Calculated properties

trigonal cesium lithium rhodium fluoride (Cs₂LiRhF₆) (space group P3̄m1)
functional: GGA-PBEsol
remark: without LO-TO splitting
ω_max(Γ): 576 cm^-1

trigonal TaNb₂CN₂ (space group P3m1)
functional: PET-OMat-S (machine-learned potential)
remark: without LO-TO splitting
ω_max(Γ): 666 cm^-1

CuAu-ordered Ga2PAs (space group P-4m2), +2% biaxial strain in the (001) plane, other dimensions held
functional: GGA-PBEsol
remark: without LO-TO splitting
ω_max(Γ): 326 cm^-1

hexagonal chromium titanium aluminium carbide (space group P6₃/mmc)
functional: MACE-MPA-0 (machine-learned potential)
remark: without LO-TO splitting
ω_max(Γ): 603 cm^-1

monoclinic C₁₆H₆Cl₂N₄ (space group P2₁/c), pressure: 1 GPa
functional: r2SCAN+D3(BJ)
remark: without LO-TO splitting
ω_max(Γ): 3211 cm^-1

monoclinic Mn₂Pd₈Ga intermetallic (space group C2/m)
functional: PET-OMat-S (machine-learned potential)
remark: not the ground state; without LO-TO splitting
ω_max(Γ): 216 cm^-1

FeCoCd (space group P3m1)
functional: PET-OMat-S (machine-learned potential)
remark: without LO-TO splitting
ω_max(Γ): 240 cm^-1

trigonal Ru₅Ni₂Sn₄ intermetallic (space group P3m1)
functional: PET-OMat-S (machine-learned potential)
remark: without LO-TO splitting
ω_max(Γ): 238 cm^-1

rhombohedral Ti₂PtAl₃ intermetallic (space group R3̄m)
functional: MACE-MPA-0 (machine-learned potential)
remark: without LO-TO splitting
ω_max(Γ): 417 cm^-1

trigonal BaCa₂ZnSnSiO₈ (space group P3)
functional: MACE-MPA-0 (machine-learned potential)
remark: without LO-TO splitting
ω_max(Γ): 867 cm^-1

orthopyroxene magnesium metagermanate
functional: PET-OMAD-S (machine-learned potential)
remark: without LO-TO splitting
ω_max(Γ): 889 cm^-1
measured: highest zone-centre phonon = 903 cm⁻¹ (powder, micro-Raman spectroscopy)

Cd2SnHg3Te6 (space group Cm)
functional: PET-OMAD-S (machine-learned potential)
remark: without LO-TO splitting
ω_max(Γ): 125 cm^-1

cubic CuNb intermetallic (space group Pm3̄m), lattice parameters set to CuHf values
functional: SevenNet-l3i5 (machine-learned potential)
remark: without LO-TO splitting
ω_max(Γ): 124 cm^-1

tetragonal Eu₂STe (space group P4/mmm)
functional: MACE-MPA-0 (machine-learned potential)
remark: without LO-TO splitting
ω_max(Γ): 154 cm^-1

monoclinic copper mercury indium selenide (Cu₂HgIn₂Se₅) (space group Cm)
functional: GGA-PBEsol
remark: without LO-TO splitting
ω_max(Γ): 220 cm^-1

rhombohedral Ga₄B₃N₇ (space group R3)
functional: MACE-MPA-0 (machine-learned potential)
remark: without LO-TO splitting
ω_max(Γ): 898 cm^-1

orthorhombic Ru₃NiAl₄ intermetallic (space group Cmmm)
functional: PET-OMat-S (machine-learned potential)
remark: without LO-TO splitting
ω_max(Γ): 391 cm^-1

tetragonal Ru₂CoAl₃ intermetallic (space group P4/mmm)
functional: GGA-PBEsol
remark: without LO-TO splitting
ω_max(Γ): 386 cm^-1

orthorhombic Cr₅Co intermetallic (space group Cmmm)
functional: MEAM (force field)
remark: without LO-TO splitting
ω_max(Γ): 258 cm^-1

monoclinic BaSrMgGa₂Bi₄ (space group Cm)
functional: SevenNet-l3i5 (machine-learned potential)
remark: without LO-TO splitting
ω_max(Γ): 173 cm^-1

tetragonal NaIn₃Sb₂Te₂ (space group P4̄m2)
functional: PET-MAD-S 1.6 (machine-learned potential)
remark: without LO-TO splitting
ω_max(Γ): 193 cm^-1

tetragonal yttrium scandium silicide (YScSi) (space group I4/mmm)
functional: PET-OMat-S (machine-learned potential)
remark: without LO-TO splitting
ω_max(Γ): 265 cm^-1

Ca2Rh3Pt (space group R-3m)
functional: PET-OMat-S (machine-learned potential)
remark: without LO-TO splitting
ω_max(Γ): 244 cm^-1

tetragonal rubidium zinc arsenide (RbZn₄As₃) (space group P4/mmm), biaxially strained by +0.5% in the (001) plane
functional: MACE-MPA-0 (machine-learned potential)
remark: without LO-TO splitting
ω_max(Γ): 206 cm^-1